Q: What does LAK give for AgSbSn (110) (space group #216) (film thickness 11.9 Å) (remark: doubtful: it includes the strain energy of another functional's geometry)?
A: The E_surf is 0.30 J/m2.

Q: What does DFT-r2SCAN give for MnPPd (100) (space group #129) (film thickness 3.6 Å)?
A: The mean NN distance is 2.426 angstrom, the z_max − z_min of the slab's atomic positions is 2.309 angstrom and the min. internuclear distance is 2.423 angstrom.

Q: What does HISS give for a neutral vacancy on the Si sublattice (V_Si) (site 2 of 5) in C3Ge5Si5Sn3 (space group #6) (cell size N_atoms = 32)?
A: The near-Fermi-level density of states (DOS, window half-width ≈ 0.4 eV) is 0.115 states/eV per atom.

Q: What does DFT-HSE06 give for As at the S position (As_S) (next to 3 Cu and 1 Si) in Cu2S3Si (space group #8) (1/18 substitution)?
A: The calculated widest gap in the density of states around EF is 1.736 eV and the calculated energy gap between occupied and unoccupied states is 0.000 eV.
Measurements on undoped Cu2S3Si (Cc) find a band gap of 2.56 eV (powder).

Task: estimate the PET-OMat-S (machine-learned potential) result for MgMnP (space group #129).
Answer: cell volume per atom 14.5 Å³/atom

Task: estimate the r²SCAN+SOC result for AgS2Y (space group #113).
Answer: ΔEf -1.59 eV/atom

Task: estimate the DFT-r2SCAN result for N substituting for O (site 2 of 2) in WV2O6 (space group P42/mnm) (8.33% N).
Answer: unit-cell parameter a 4.633 angstrom, c lattice constant 8.854 angstrom, doped-site bond distance d_avg, averaged over the 3 nearest neighbours 1.943 angstrom and per-atom volume change ΔV/V0 0.382 %

Q: What does DFT-r2SCAN give for BiMg6Sn5 (space group #71)?
A: The near-Fermi-level density of states (DOS, window half-width ≈ 0.4 eV) is 0.411 states/eV per atom.